| Compound | Space group | Case | expt. | Functional | Remark | Work function Φ [eV] |
|---|---|---|---|---|---|---|
| PtPb<sub>4</sub> intermetallic | Ccce, No. 68 | (001) surface, 13.4 Å film | - | DFT (PBEsol) | - | 3.9 |
| VSnS3Se | P21/m | sheet, 1 layer | - | revPBE | doubtful | 5.6 |
| MgAu<sub>2</sub>PbSn<sub>2</sub> intermetallic | R3m, No. 160 | (11-20) surface, 9.2 Å film | - | DFT (r2SCAN) | - | 4.2 |
| Sb (antimony) | - | film, in (0001) orientation,, about 7 Å thick, with Sn for the outermost Sb | - | DFT (LDA) | - | 4.6 |
| TiNiSi<sub>2</sub> (titanium nickel silicide) | Pmn2<sub>1</sub>, No. 31 | (100) surface, 7.6 Å film | - | DFT (LDA) | - | 4.5 |
| CeAuSb<sub>2</sub> (cerium gold antimonide) | P4/nmm, No. 129 | (100) surface, 6.6 Å film | - | DFT (PBEsol) | - | 4.0 |
| FeSe (ferrous selenide) | P6<sub>3</sub>/mmc, No. 194 | (10-10) surface, 6.4 Å film | FeSe (P4/nmm): work function 5.05 eV (on the (001) face, by laser photoemission, on a cleaved crystal) | DFT (PBEsol) | - | 4.9 |
| LiC6 | P6/mmm | (10-10) surface, 3.7 Å film | - | rSCAN | - | 6.5 |
| Fe<sub>2</sub>Mn intermetallic | I4/mmm, No. 139 | (001) surface, 15.9 Å film | - | DFT (r2SCAN) | doubtful | 4.9 |
| Ga | Cmce | (010) surface, 11.6 Å film | Ga (orthorhombic, Cmce): work function 4.2 eV | DFT (LDA) | - | 4.5 |
| CdI2-type FeBr2 | P-3m1 | sheet, 2 layers | - | rev-vdW-DF2 | - | 5.4 |
| NiAs-type chromium antimonide | P6<sub>3</sub>/mmc, No. 194 | (11-20) surface, 6.0 Å film | - | DFT (PBEsol) | - | 4.6 |
| NbWSn<sub>2</sub>S<sub>8</sub> (niobium tungsten tin sulfide) | Cm, No. 8 | two-dimensional crystal, 2 layers | - | PBE+D3(BJ) | doubtful | 5.7 |
| TiW<sub>2</sub> intermetallic | P-3m1, No. 164 | (11-20) surface, 11.1 Å film | - | PW91 | - | 4.6 |
| CoPtGeSi | P2<sub>1</sub>, No. 4 | (001) surface, 5.5 Å film | - | revPBE | - | 5.0 |
| RuIrGaAl intermetallic | P4mm, No. 99 | (110) surface, 6.3 Å film | - | DFT (PBEsol) | - | 4.9 |
| Cr<sub>3</sub>Te<sub>2</sub>Se | P-6m2, No. 187 | (11-20) surface, 3.8 Å film | - | DFT (PBE) | - | 4.2 |
| HfVSi<sub>4</sub> (hafnium vanadium silicide) | Amm2, No. 38 | (010) surface, 5.3 Å film | - | DFT (PBE) | - | 4.6 |
| Nb (niobium metal) | - | film, in (001) orientation,, about 10 Å thick, with Ta for the outermost Nb | - | DFT (PBE) | - | 3.7 |
| NiNb2S5 | Cmcm | sheet, 1 layer | - | PBE+D3(BJ) | - | 5.6 |
| vulcanite copper(II) telluride | Pmmn, No. 59 | two-dimensional crystal, 2 layers | - | r2SCAN+D3(BJ) | - | 4.7 |
| Ag2NiSn | P4/nmm | (100) surface, 8.4 Å film | - | WC | - | 4.5 |
| NbSe<sub>2</sub> (niobium diselenide) | P6<sub>3</sub>/mmc, No. 194 | two-dimensional crystal, 1 layer | NbSe2 (P63/mmc): work function 5.9 eV | DFT (LDA) | - | 5.8 |
| CdO (cadmium(II) oxide) | - | film, in (10-10) orientation,, about 12 Å thick, with Cu for the outermost Cd | - | DFT (r2SCAN) | doubtful | 5.5 |